formula	space group	method	energy of formation [eV per atom]	expt.
Hf2B2N	R-3m, #166	GGA-PBEsol	-1.36	-
zinc iron sulfide ZnFe2S3	Cmc21, #36	r²SCAN	-0.64	-
ordered Hf0.5Zr0.5N	P4/mmm, #123	r²SCAN	-1.91	-
cubic BaZrO3	-	HSE	-3.42	formation enthalpy -1780 kJ/mol (298 K, Barin's thermochemical tables)
Y3CO	C2/m, #12	r²SCAN	-1.51	-
Sr(NH3)2Te	Fddd, #70	r²SCAN+rVV10	-0.66	-
Ta5Nb4Ni28	C2/m	r²SCAN	-0.30	-
Mn3Fe3Ge2Te2	C2/m, #12	r²SCAN	-0.16	-
TiTc3	Fm-3m	r²SCAN	-0.26	-
K7GaSbP	C2/m, #12	r²SCAN	-0.33	-
lanthanum ruthenium silicide LaRu2Si2	I4/mmm, #139	r²SCAN	-0.94	-
scandium aluminum oxide ScAlO3	Pnma, #62	r²SCAN	-3.55	-